In the lab, CSi (P63mc) shows a density of 3.2 g/cm³ (α (6H)) and a = 3.073, c = 15.118 Å (6H). We ran GGA-PBEsol on 6H-CSi in P6₃mc and found that its density is 3.216 g/cm³, its mean distance to the nearest neighbour is 1.886 Å, its lattice constant a is 3.081 Å, its lattice constant c is 15.12 Å and its shortest distance from Si to another atom is 1.885 Å. Experimentally, Fe0.25Co0.25Ni0.25Pd0.25 (alloy, Fm-3m) has a saturation moment per atom of 1.478 μB (magnetization isotherm at 50 K). When FeCoPdNi in Pmmm is calculated with r²SCAN, the net moment is 1.47 μB per atom. We ran GGA-PBEsol on KO₆ScZr₂ in Pmm2 (12 GPa) and found that its longest distance from Zr to its first shell of neighbours is 2.062 Å and its change in volume is -9.618 %. When GaO₄V in Cmmm (15 GPa) is calculated with GGA-PBEsol, the hole mass (harmonic mean over directions) is 1.625 m_e. When Ge3Si3N8 in Imm2 (-2% biaxial strain in the (001) plane) is calculated with HSE06@PBE, the computed smallest direct gap is 3.356 eV. We ran SCAN on CoRu3Ge2Si2 in Pm and found that its net moment is 0.14 μB per atom. When Co (Im-3m) is measured, the ordered moment is 1.7 μB (film, for Co). We ran RPBE on body-centered cubic Co and found that its density of states within about 0.2 eV of the Fermi level is 1.480 states/eV per atom, its mean Fermi velocity is 3.313 10⁵ m/s, its spin polarisation near the Fermi level is -79.67 % and its largest spin moment on one atom is 1.861 μB. We ran optB88-vdW on WC-type NW (+2.4% (0001) biaxial strain) and found that its density of states within about 0.2 eV of the Fermi level is 0.526 states/eV per atom, its mean Fermi velocity is 6.752 10⁵ m/s, its energy relative to the unstrained cell is 21.45 meV/atom and its mean in-plane stress, positive in tension is 13.82 GPa. We ran GGA-PBEsol on α-GeTe (+1.5% uniaxial strain parallel to [112̄0]) and found that its mean transverse strain is -0.426 %. When S₄TeZn₅ in R3m is calculated with Stillinger-Weber (force field), the shear modulus (Hill average) is 34.93 GPa, the Young's modulus (Hill average) is 94.43 GPa, the elastic constant C11 is 185.8 GPa, the elastic constant C12 is 93.62 GPa, the elastic constant C13 is 72.23 GPa and the elastic constant C33 is 130.8 GPa. When CoFeMn in P3m1 is calculated with PET-OMat-S (machine-learned potential), the lowest optical phonon at the zone centre (negative if imaginary) is 138.9 cm⁻¹. When C₆Hf₂Ta₃W in C2 (+2% uniaxial strain parallel to [100]) is calculated with GGA-PBE, the density of states within about 0.4 eV of the Fermi level is 0.308 states/eV per atom, the energy relative to the unstrained cell is 6.274 meV/atom and the uniaxial stress, positive in tension is 9.105 GPa. We ran LDA on PdSiW in Cm (using the WGeSi cell parameters) and found that its density of states within about 0.4 eV of the Fermi level is 0.591 states/eV per atom. When NbAs in I41md is calculated with GGA-PBEsol, the shear modulus (Hill average) is 86.77 GPa, the Young's modulus (Hill average) is 222.5 GPa, the elastic constant C11 is 278.3 GPa, the elastic constant C12 is 144.3 GPa, the elastic constant C13 is 117.9 GPa and the elastic constant C33 is 228.6 GPa. We ran GGA-PBEsol on AsGaPTl in P3m1 (-1% uniaxial strain parallel to [0001]) and found that its energy relative to the unstrained cell is 0.978 meV/atom and its uniaxial stress, positive in tension is -1.169 GPa. When AgLi₂Sb in Cmcm is calculated with MACE-MPA-0 (machine-learned potential), the lowest optical phonon at the zone centre (negative if imaginary) is 35.13 cm⁻¹.